First-principles data

NaIrCdH₆ in #216 by r2SCAN meta-GGA -> volume per atom 9.3 Å³/atom
Li₂Mg₄Hf₉N₁₄ in #166 by r²SCAN+rVV10 -> volume per atom 11.0 Å³/atom
BaSn2S5 in Pccn by r²SCAN+rVV10 -> volume per atom 25.3 Å³/atom [expt.: volume 25.21 Å³/atom (293 K, diffraction)]
LaGaSiO in #129 by r2SCAN meta-GGA -> volume per atom 19.4 Å³/atom
Pt₂Te₃ in #166 by r²SCAN+rVV10 -> volume per atom 24.0 Å³/atom [expt.: volume 23.54 Å³/atom (diffraction)]
SrYbNi₂N₂ in #115 by r2SCAN meta-GGA -> volume per atom 15.3 Å³/atom
MoO₃·H₂O in #4 by r²SCAN+rVV10 -> volume per atom 9.9 Å³/atom
δ-Ti₃Hg in #221 by r²SCAN+rVV10 -> volume per atom 17.8 Å³/atom [expt.: volume 18.07 Å³/atom (diffraction)]
La₂Cu₂Pb in #127 by r2SCAN meta-GGA -> volume per atom 24.7 Å³/atom
Hg2Nb2O7 in Ima2 by r2SCAN meta-GGA -> volume per atom 13.2 Å³/atom
ZnPtO3 in R-3 by r2SCAN meta-GGA -> volume per atom 10.8 Å³/atom
MnRuAl2 in P4/mmm by r2SCAN meta-GGA -> volume per atom 13.7 Å³/atom
ZrSb₂ in #62 by r2SCAN meta-GGA -> volume per atom 24.3 Å³/atom [expt.: ZrSb2 (Pnnm): volume 24.13 Å³/atom (diffraction)]
WP₂ in #36 by r2SCAN meta-GGA -> volume per atom 14.8 Å³/atom [expt.: volume 14.64 Å³/atom (diffraction)]
CuPt-ordered GaAlAs2 in R3m by optB86b-vdW -> volume per atom 23.1 Å³/atom
LaRhGa₃ in #63 by r2SCAN meta-GGA -> volume per atom 19.4 Å³/atom
Ag₂CuSbTe₄ in #121 by r2SCAN meta-GGA -> volume per atom 31.3 Å³/atom
Zr₂CuSb₃ in #115 by r²SCAN+rVV10 -> volume per atom 22.0 Å³/atom [expt.: volume 22.51 Å³/atom (diffraction)]
CsKCuI3 in Cmcm, no spin by r²SCAN+rVV10 -> volume per atom 40.1 Å³/atom
ThP2S6 in P42/m by r²SCAN+rVV10 -> volume per atom 26.2 Å³/atom
LiYCu₂As₂ in #164 by r2SCAN meta-GGA -> volume per atom 16.4 Å³/atom
In₂IBr in #225 by r²SCAN+rVV10 -> volume per atom 33.2 Å³/atom
MgWB₄ in #65 by r2SCAN meta-GGA -> volume per atom 9.8 Å³/atom
Ba₂PtGa in #38 by DFT (PBE) -> volume per atom 33.1 Å³/atom